{"formula": "Sc6Se2TeS3", "sg": "#5", "xc": "DFT-PBEsol", "mean atomic volume [Å³/atom]": 19.2}
{"formula": "Al2GaN2P", "sg": "#1", "case": "neutral Al monovacancy (VAl) (site 2 of 4), 24-atom supercell", "xc": "HISS", "computed largest eigenvalue gap in the neighborhood of the Fermi level [eV]": 0.218, "computed HOMO-LUMO gap [eV]": 0.000}
{"formula": "zinc blende beryllium polonide(110)", "sg": "#216", "case": "10.3 Å thick film", "xc": "DFT-r2SCAN", "surface formation energy [J/m^2]": 0.35}
{"formula": "PtPd2Ni5Ge8 (platinum palladium nickel germanide)", "sg": "#6", "xc": "vdW-DF3-opt2", "electronic DOS in a window of about ±0.4 eV centered on the Fermi energy [states/eV per atom]": 0.324}
{"formula": "NiNaAsO4", "sg": "#148", "case": "substitutional H impurity at the O site (HO) (3-fold site), 1 out of 24", "xc": "DFT-r2SCAN", "total spin magnetic moment of the cell [Bohr magnetons]": 11, "maximum atom-resolved spin moment [Bohr magnetons]": 1.687}
{"formula": "Y2InN (yttrium indium nitride)", "sg": "#63", "case": "(001) facet, 7.2 Å thick film", "xc": "HSEsol", "vacuum work function [eV]": 3.04}
{"formula": "Ta-Pd-Au compound Ta3Pd7Au2", "sg": "#139", "case": "neutral Ta monovacancy (VTa) (next to 12 Pd), 24-atom supercell", "xc": "DFT-PBEsol", "electronic DOS in a window of about ±0.4 eV centered on the Fermi energy [states/eV per atom]": 0.540}
{"formula": "Pb2SSe(101)", "sg": "#141", "case": "10.7 Å thick film", "xc": "DFT-r2SCAN", "computed band gap E_g [eV]": 1.39, "expt.": "bulk PbS0.5Se0.5 (alloy, Fm-3m): band gap 0.33 eV (300 K)"}
{"formula": "Ir-Rh-Zn-Al compound IrRhZnAl", "sg": "#216", "case": "(110) facet, 8.4 Å thick film", "xc": "OFR2", "vacuum work function [eV]": 4.76}
{"formula": "Ti2Rh3", "sg": "I4/mmm", "case": "(001) surface, 22.4 Å film", "xc": "DFT (LDA)", "vacuum work function [eV]": 4.68}
{"formula": "Sr2AlPbBi4", "sg": "Pmma", "xc": "DFT-HSE06", "electronic DOS in a window of about ±0.4 eV centered on the Fermi energy [states/eV per atom]": 0.414}
{"formula": "Ni4La2GeP3", "sg": "#115", "case": "substitutional Si impurity at the Ge site (SiGe), 1 out of 4", "xc": "DFT (LDA)", "remark": "doubtful: it includes the strain energy of another functional's geometry", "substitutional energy [eV]": -0.39}